1. H6RbRuY (No. 216), on the lattice of KYRuH6: GGA-PBEsol static dielectric constant ε_0 20.8
2. BiGaO3 (No. 8), at 6 GPa: r2SCAN+D3(BJ)-ATM static dielectric constant ε_0 77.2
3. rhombohedral Ba2BiO6Ta, -1% biaxial strain in the (10-10) plane: GGA-PBEsol static dielectric constant ε_0 71.0
4. ZnBi2TiO6 (R3): r2SCAN+D3(BJ)-ATM static dielectric constant ε_0 39.9
5. AlBaGaO4 (No. 1): r²SCAN static dielectric constant ε_0 11.2
6. AlP (P42/mnm), -3% biaxial strain in the (100) plane: SG4 static dielectric constant ε_0 10.9; vs experiment: unstrained AlP (F-43m): static permittivity 9.8 (compilation)
7. ordered Cs0.5Na0.5H (No. 160): r²SCAN (remark: doubtful: two programs disagree under PBEsol) static dielectric constant ε_0 13.9
8. CsSbTe2 (R-3m): GGA-PBEsol (remark: doubtful) static dielectric constant ε_0 34.8
9. KNaPH (P3m1): GGA-PBEsol static dielectric constant ε_0 12.5
10. ordered Ga0.2Al0.8As (No. 160): GGA-PBEsol (remark: doubtful) static dielectric constant ε_0 12.3
11. Sr3AsClBr2 (P4/mmm): GGA-PBEsol static dielectric constant ε_0 11.0
12. Rb2Se2Zn (No. 72): GGA-PBEsol static dielectric constant ε_0 8.5